Calculated properties

Calculations on ordered Mg0.2Cd0.8Te (space group I-4, #82) with r2SCAN meta-GGA yield a volume per atom of 34.9 Å³/atom.
Calculations on Hf2TaMn3 (space group P4/mmm) (no spin) with r2SCAN meta-GGA yield a volume per atom of 15.0 Å³/atom.
Calculations on Hf3Ni4Ge4 (space group Immm, #71) with DFT-LDA yield a volume per atom of 14.1 Å³/atom.
Calculations on Sc2GeO5 (space group C2/c, #15) with r2SCAN meta-GGA yield a volume per atom of 11.0 Å³/atom.
Calculations on Cu3Au-type TiZn3 (nonmagnetic calculation) with r2SCAN meta-GGA yield a volume per atom of 14.6 Å³/atom. When TiZn3 (Pm-3m) is measured, the volume is 15.20 Å³/atom (diffraction).
With r²SCAN+rVV10, we obtain for RbCu4Se3 (space group P4/mmm) a volume per atom of 19.7 Å³/atom.
Calculations on TlAg15Ga16Se24S8 (space group P1, #1) with HSE06 hybrid DFT yield a volume per atom of 24.5 Å³/atom.
With r2SCAN meta-GGA, we obtain for Cu7Ag (space group Pmmm) a volume per atom of 12.2 Å³/atom.
Calculations on wurtzite CdS with r²SCAN+rVV10 yield a volume per atom of 25.0 Å³/atom. When CdS (P63mc) is measured, the volume is 25.12 Å³/atom (diffraction).
Calculations on Ba4IrO6 (space group R-3c, #167) with r²SCAN+rVV10 yield a volume per atom of 17.1 Å³/atom.
Calculations on Bi31OsO32Se16 (space group P4mm, #99) with r2SCAN meta-GGA yield a volume per atom of 18.6 Å³/atom.
With HSE06 hybrid DFT, we obtain for BeZnGe2Sb4 (space group I-42m, #121) a volume per atom of 26.8 Å³/atom.
With r²SCAN0, we obtain for AgMg15Si8O32 (space group C2/m) a volume per atom of 9.3 Å³/atom.
Calculations on Bi3PtO7 (space group C2221, #20) with r²SCAN+rVV10 yield a volume per atom of 14.0 Å³/atom.
With r²SCAN+rVV10, we obtain for K2NiF4-type K2ZnF4 a volume per atom of 15.0 Å³/atom. Experimentally, it has a volume of 15.42 Å³/atom (diffraction).
Calculations on Ba7PdTa16O48 (space group P31m, #157) with B3LYP yield a volume per atom of 16.0 Å³/atom.